At the DFT (LDA) level, ordered Mg₀.₅Zn₀.₅Pb₃S₄ in P-1, no. 2 (remark: doubtful: it includes the strain energy of another functional's geometry) shows an energy of mixing from MgPb3S4 and ZnPb3S4 in the C2/m structure of 0.844 meV/atom.
According to PET-OMat-S (machine-learned potential), AgInTe₃Zr in P2₁/m, no. 11 (remark: without LO-TO splitting) has a highest zone-center phonon of 194 cm-1.
At the hybrid DFT (HSE06) level, the (11-20) surface of C₃NNb₂Ti₂ in R-3m, no. 166 (d_slab = 4.6 Å) shows a density of states within about 0.2 eV of the Fermi level of 0.334 states/eV per atom.
According to r2SCAN+rVV10, Pt substituting for Pd in a sheet of FePd2O6 (1 in 8) (remark: doubtful: the cells may be in different spin or electronic states, so their differences needn't come from the stated change) has a density of states within about 0.4 eV of the Fermi level of 0.259 states/eV per atom, a spin polarisation near the Fermi level of 17.67 %, a net spin moment of the cell of 14.65 μB and a largest spin moment on one atom of 3.444 μB.
According to MS1, InTaO3 in C2/m has an electron effective mass of 0.63 m_e.
According to DFT (r2SCAN), Ag on the Si site (Ag_{Si}) in wadsleyite (magnesium orthosilicate) (site fraction 1/8) has a computed widest gap near the Fermi level of 4.028 eV and a computed gap between filled and empty levels of 0.548 eV. As measured, undoped Mg2SiO4 (forsterite, Pnma) has a band gap of 8.7 eV (300 K, normal-incidence specular reflectance).
According to SG4, the (010) surface of NiPdSn in P2₁/m, no. 11 (d_slab = 9.4 Å) (remark: doubtful: it includes the strain energy of another functional's geometry) has a surface energy of 1.62 J/m2.
At the B1WC level, CdCsLaTe₃ in Cmcm, no. 63 shows a computed widest gap near the Fermi level of 2.573 eV and a computed gap between filled and empty levels of 2.573 eV.
At the DFT (LDA) level, Cs2RbAsF6 in Fm-3m (remark: doubtful: it includes the strain energy of another functional's geometry) shows a formation energy of -2.72 eV/atom.
At the LAK level, AsNOSi₂ in P2₁, no. 4 shows an onset of strong absorption (10 per μm) of 3.576 eV, a reflectance at 589 nm of 17.99 %, a refractive index at 589 nm of 2.473, an extinction coefficient at 589 nm of 0.000, a refractive index at 193 nm of 2.257 and an extinction coefficient at 193 nm of 1.584.
At the HSE06+D3(BJ) level, Be substituting for N in AgNCO in P21/m (1 in 12) (remark: doubtful: it includes the strain energy of another functional's geometry) shows a substitution energy of 2.46 eV.
According to DFT (PBEsol), the (101) surface of GaPtSi in P4/nmm, no. 129 (d_slab = 10.1 Å) has a work function of 4.78 eV.
According to GW (G0W0@PBE), AlAsIn₂P₂ in Cm, no. 8 has a computed widest gap near the Fermi level of 1.428 eV and a computed gap between filled and empty levels of 1.428 eV.
According to HSE12s, Ga substituting for Pt in L12 Pt3In in Pm-3m (1 in 24) has a density of states within about 0.4 eV of the Fermi level of 0.424 states/eV per atom.
At the rev-vdW-DF2 level, Ta on the Y site (Ta_{Y}) (site 1 of 2) in cubic yttrium oxide in Ia-3, no. 206 (site fraction 1/16) (remark: doubtful) shows a net spin moment of the cell of 1.919 μB.
According to DFT (PBEsol), Al₆CoNi₄Rh in Pmm2, no. 25 has a density of states within about 0.4 eV of the Fermi level of 0.492 states/eV per atom, a spin polarisation near the Fermi level of -0.47 % and a largest spin moment on one atom of 0.300 μB.
At the DFT (r2SCAN) level, the (11-20) surface of ordered Cs₁.₅Rb₀.₅KSb in P3m1, no. 156 (d_slab = 6.1 Å) shows an ionization potential of 1.80 eV.
According to HSEsol, the (110) surface of ordered InAs₀.₅Sb₀.₅ in Pmc2₁, no. 26 (d_slab = 11.6 Å) has a computed band gap of 1.05 eV. Experiment gives InAs0.5Sb0.5 (alloy, zinc blende, F-43m) a band gap of 0.11 eV (film, 5 K, magneto-infrared transmission).
At the hybrid DFT (HSE06) level, B₂Ba₂N₆Pb₃Sr in I4mm, no. 107 shows an onset of strong absorption (10 per μm) of 2.201 eV, a reflectance at 589 nm of 29.73 %, a refractive index at 589 nm of 3.351, an extinction coefficient at 589 nm of 0.377, a refractive index at 193 nm of 1.477 and an extinction coefficient at 193 nm of 1.371.
At the DFT (PBEsol) level, the (001) surface of In₃Pd₂Sr₂ in C2/m, no. 12 (d_slab = 20.9 Å) shows a density of states within about 0.2 eV of the Fermi level of 0.526 states/eV per atom.
At the DFT (PBEsol) level, Ta2NbGa2 in P4/mbm shows a density of states within about 0.4 eV of the Fermi level of 0.369 states/eV per atom.
At the optB88-vdW level, Au substituting for Cd in cinnabar-type CdTe in P3121 (1 in 12) (remark: doubtful: it includes the strain energy of another functional's geometry) shows a substitution energy of 1.29 eV.
According to WC, AlAuNb in I4mm, no. 107 has a density of states within about 0.2 eV of the Fermi level of 0.585 states/eV per atom and a mean Fermi velocity of 3.681 10⁵ m/s.
At the hybrid DFT (HSE06) level, the (100) surface of Ag2InBS4 in I-4 (13.9 Å film) shows a computed smallest direct gap of 2.370 eV.
According to PET-OMat-S (machine-learned potential), a neutral vacancy on the In sublattice (V_{In}) in Al₅As₆In in C2, no. 5 (48-atom simulation cell, with respect to the elemental phases) has a formation energy of 3.42 eV.
According to DFT (r2SCAN), a neutral interstitial N atom (Nᵢ) in Fe₈Nb₃Y in P3m1, no. 156 (36-atom simulation cell, with respect to the elemental phases) has a formation energy of -1.32 eV.
According to HSE12, the (100) surface of AuLaPdSn₂ in P4/nmm, no. 129 (d_slab = 9.2 Å) has a work function of 4.19 eV.
According to DFT (PBEsol), the (100) surface of BaCoO₈Te₂ in C2/m, no. 12 (d_slab = 8.5 Å) has an electron affinity of 5.01 eV.
According to DFT (r2SCAN), a neutral Rh-on-Nb antisite (Rh_{Nb}) in NbNi₄Rh in F-43m, no. 216 (calculated in a cell of 24 atoms) (remark: doubtful: two programs disagree under PBEsol) has a net spin moment of the cell of 9.917 μB.
According to r2SCAN+rVV10, antiperovskite OSnSr₃ (remark: doubtful: the gap is so narrow that the bands may be crossed or inverted) has a computed band gap of 0.02 eV.
According to DFT (r2SCAN), the (11-20) surface of AlBaPdZn in R3m, no. 160 (d_slab = 6.5 Å) has a density of states within about 0.2 eV of the Fermi level of 0.430 states/eV per atom.
At the rev-vdW-DF2 level, a neutral interstitial C atom (Cᵢ) in AgCa₂Ga₅ in P2₁/m, no. 11 (calculated in a cell of 32 atoms) shows a density of states within about 0.4 eV of the Fermi level of 0.313 states/eV per atom.